First-principles data

Crystal	Space group	Case	experiment	Theory	Result
Sn2Ge5Si	R3m	-	-	GGA-PBEsol	unit-cell parameter a 4.114 Å; lattice parameter c 41.26 Å; density 5.178 g/cm³; mean nearest-neighbor separation 2.510 Å; shortest Sn–neighbor distance in the first coordination shell 2.581 Å; distance from tin to the furthest atom in its first coordination sphere 2.719 Å
hafnium titanium nitride (HfTi₄N₅)	I4/m	-	-	r²SCAN	unit-cell parameter a 6.811 Å; lattice parameter c 4.309 Å; density 7.309 g/cm³; mean nearest-neighbor separation 2.110 Å; shortest N–neighbor distance in the first coordination shell 2.099 Å; distance from nitrogen to the furthest atom in its first coordination sphere 2.185 Å
copper bismuth sulfide (CuBiS₃)	R3̄c	6 GPa	-	GGA-PBEsol	unit-cell parameter a 7.471 Å; lattice parameter c 11.11 Å; density 6.838 g/cm³; mean nearest-neighbor separation 2.270 Å; shortest distance between bismuth and a neighbouring atom 2.779 Å
HfTiS4	P-3m1	+2.4% uniaxial strain along [0001]	-	PBE+D3(BJ)	unit-cell parameter a 3.490 Å; lattice parameter c 11.54 Å; density 4.837 g/cm³; mean nearest-neighbor separation 2.479 Å; shortest Ti–neighbor distance in the first coordination shell 2.441 Å; distance from titanium to the furthest atom in its first coordination sphere 2.441 Å
GdFeO3-type barium zirconium sulfide	-	+1% equibiaxial strain in (100)	BaZrS3 (distorted perovskite (GdFeO3 type), Pnma): a = 7.056, b = 9.962, c = 6.996 Å (single crystal, 100 K, Pnma setting, single-crystal X-ray diffraction, on the paper's own axes)	r²SCAN	unit-cell parameter a 8.689 Å; cell parameter along the b axis 3.939 Å; lattice parameter c 14.59 Å; density 4.321 g/cm³; mean nearest-neighbor separation 2.664 Å; shortest Ba–neighbor distance in the first coordination shell 3.197 Å
perovskite lanthanum lutetium oxide	-	+1.5% uniaxial strain parallel to [010]	-	GGA-PBE	unit-cell parameter a 5.986 Å; cell parameter along the b axis 8.525 Å; lattice parameter c 5.799 Å; density 8.122 g/cm³; mean nearest-neighbor separation 2.244 Å; shortest Lu–neighbor distance in the first coordination shell 2.194 Å
CdHgSSe	R3m	+1.6% uniaxial strain parallel to [0001]	-	GGA-PBEsol	unit-cell parameter a 4.214 Å; lattice parameter c 21.04 Å; density 6.526 g/cm³; mean nearest-neighbor separation 2.567 Å; shortest S–neighbor distance in the first coordination shell 2.536 Å; distance from sulfur to the furthest atom in its first coordination sphere 2.573 Å
silica (SiO₂)	C2/c	+1.5% uniaxial strain parallel to [001]	unstrained SiO2 (tridymite, orthorhombic): density 2.27 g/cm³	GGA-PBE	unit-cell parameter a 8.908 Å; cell parameter along the b axis 5.048 Å; lattice parameter c 9.092 Å; density 2.097 g/cm³; mean nearest-neighbor separation 1.621 Å; shortest O–neighbor distance in the first coordination shell 1.617 Å
Ba₂Ca₂Fe₂Al₃ intermetallic	P6₃/mmc	-	-	GGA-PBE	unit-cell parameter a 5.907 Å; lattice parameter c 15.83 Å
titanium molybdenum nitride (Ti₂MoN₃)	I4/mmm	4 GPa	-	GGA-PBEsol	unit-cell parameter a 2.983 Å; lattice parameter c 12.65 Å; density 6.892 g/cm³; mean nearest-neighbor separation 2.090 Å; shortest N–neighbor distance in the first coordination shell 2.085 Å; distance from nitrogen to the furthest atom in its first coordination sphere 2.150 Å
AlGe₂O₆Ta	P4/mmm	20 GPa	-	GGA-PBEsol	unit-cell parameter a 3.761 Å; lattice parameter c 7.424 Å; density 7.101 g/cm³; mean nearest-neighbor separation 1.956 Å; shortest O–neighbor distance in the first coordination shell 1.777 Å; distance from oxygen to the furthest atom in its first coordination sphere 1.935 Å
barium cobalt arsenide (BaCo₆As₄)	P6̄m2	-	-	GGA-PBE	unit-cell parameter a 6.942 Å; lattice parameter c 3.757 Å
lautite (AsCuS)	Pnma	+2.25% equibiaxial strain in (001)	AsCuS (Pnma): a = 11.347, b = 3.753, c = 5.453 Å (298 K, diffraction, on the paper's own axes); unstrained AsCuS (lautite, Pna21): density 4.9 g/cm³	GGA-PBEsol	unit-cell parameter a 11.52 Å; cell parameter along the b axis 3.843 Å; lattice parameter c 5.220 Å; density 4.904 g/cm³; mean nearest-neighbor separation 2.278 Å; shortest S–neighbor distance in the first coordination shell 2.271 Å
Cs5RbMn2O5	Cm	-	-	PBE+U	unit-cell parameter a 7.536 Å; cell parameter along the b axis 12.70 Å; lattice parameter c 7.505 Å; cell angle beta (conventional cell) 95.20 deg
nickel zinc oxide (Ni₃Zn₅O₈)	P3m1	-	-	PBE+U	unit-cell parameter a 6.615 Å; lattice parameter c 5.192 Å
1T-titanium diselenide	P3̄m1	+1.5% equibiaxial strain in (0001)	unstrained TiSe2 (P-3m1): a = 3.536, c = 6.021 Å (powder X-ray diffraction); unstrained TiSe2 (hexagonal, P-3m1): density 5.26 g/cm³	PBE+D3(BJ)	unit-cell parameter a 3.534 Å; lattice parameter c 5.813 Å; density 5.436 g/cm³; mean nearest-neighbor separation 2.551 Å; shortest Ti–neighbor distance in the first coordination shell 2.551 Å; distance from titanium to the furthest atom in its first coordination sphere 2.551 Å